Computed values

## Fe₂GeSi (P6̄m2, hexagonal)
PET-OMat-S (machine-learned potential) results
K0: 161 GPa

## Hf (Cmcm, orthorhombic)
DFT-PBE results
cell parameter a: 3.199 angstrom
b: 5.547 angstrom
unit-cell edge length c: 5.059 angstrom
mass density: 13.21 g cm⁻³
mean NN distance: 3.132 angstrom
average distance between Hf and its 12 nearest neighbours: 3.167 angstrom
lab value: Hf (hexagonal, P63/mmc): density 13.31 g/cm³ (298 K)

## Cd4Se3S (P-43m)
DFT (LDA) results
K0: 58 GPa

## Fe₂TaVO₈ (Amm2, orthorhombic)
PBE+U results
net magnetization: 0.83 μ_B/atom

## damiaoite (PtIn₂), neutral vacant Pt site (Va(Pt)), In-rich environment, 24 atoms per supercell
DFT-r2SCAN results
E_form: 0.40 eV

## MnCoNi₆ (P4/mmm, tetragonal), neutral antisite Mn on the Ni sublattice (Mn(Ni)) (next to 4 Mn and 8 Ni), cell size N_atoms = 32
DFT-PBEsol results
mean density of states in a window of roughly ±0.4 eV centred on EF: 1.269 states/eV per atom
spin polarisation near the Fermi level: -37.26 %
net spin magnetisation per cell: 35.94 μB
maximum site-projected spin moment: 3.088 μB

## SnSiO4 (P21)
SevenNet-l3i5 (machine-learned potential) results
Hill shear modulus: 13.98 GPa
E_VRH: 25.63 GPa

## GaAlTe₂, Zn on the Ga site (Zn(Ga)) in a sheet, in-plane εxx = εyy = -0.8%, 1/9 substitution
HSEsol results
remark: doubtful
electron affinity (EA): 5.23 eV

## Zr₃CN (R3c, rhombohedral), S on the C site (S(C)), 25% S-doped
DFT-PBE results
mean density of states in a window of roughly ±0.4 eV centred on EF: 0.547 states/eV per atom

## TaNbAs₂Sb₂ (Cm, monoclinic)
DFT-PBEsol results
theoretical band-gap energy: 0.00 eV

## In₈AsPSb₆ (Imm2, orthorhombic)
SevenNet-l3i5 (machine-learned potential) results
cell volume per atom: 34.4 A^3/atom

## MnZnS2, (110) film, about 7 Å thick ({100} on the underlying cubic axes), with Ba for the outermost Mn
DFT (LDA) results
mean NN distance: 2.492 angstrom
separation of the outermost nuclei along the surface normal: 7.888 angstrom
separation between a replacement atom and the closest atom in the rest of the thin film: 2.853 angstrom

## Na₂Li (P3̄m1, trigonal)
PET-MAD-S 1.6 (machine-learned potential) results
alloy formation energy referenced to the Im3̄m phases of lithium and sodium: 37.73 meV atom⁻¹

## MnSiSb2 (P3m1), (11-20) surface, 4.0 Å film
vdW-DF2 results
net magnetization: 0.89 μ_B/atom

## ZrTaSnSe5S, sheet
MACE-MPA-0 (machine-learned potential) results
enthalpy of formation: -0.84 eV/atom

## (110) NaSi₂N₃ surface (Cmc2₁, orthorhombic), 9.5 Å slab
HSE06@PBE results
electron affinity (EA): 1.08 eV

## Pt₈Ge₃Si₅ (Pm, monoclinic)
DFT-PBE results
mean density of states in a window of roughly ±0.4 eV centred on EF: 0.280 states/eV per atom

## Al₈P₃As₅ (Cm, monoclinic), neutral vacant As site (Va(As)) (site 1 of 5), pure-element reservoirs, 32-atom supercell
MACE-MPA-0 (machine-learned potential) results
E_form: 3.31 eV

## SnSiC₂ (P4̄m2, tetragonal)
DFT-r2SCAN results
E_mix (ref. SiC and SnC, both F4̄3m): 116.3 meV atom⁻¹

## (111) Cs₂SnI₆ double perovskite surface, 20.0 Å slab
revPBE results
remark: doubtful: it includes the strain energy of another functional's geometry
surface energy γ: 0.00 J/m^2

## orthorhombic GeSe
DFT (LDA) results
cell volume per atom: 21.6 A^3/atom
lab value: volume 22.57 Å³/atom (diffraction)

## SnBiSbTe₄ (R3m, rhombohedral), nanosheet, N = 2 layers
DFT (LDA) results
ionisation energy: 5.05 eV

## SnGeO₄ (Pmn2₁, orthorhombic), Sb on the Sn site (Sb(Sn)), 1 out of 4
DFT (LDA) results
remark: doubtful: it includes the strain energy of another functional's geometry
substitution energy: 1.80 eV

## Ni₃Cu (C2/m, monoclinic)
DFT-PBE results
net magnetization: 0.38 μ_B/atom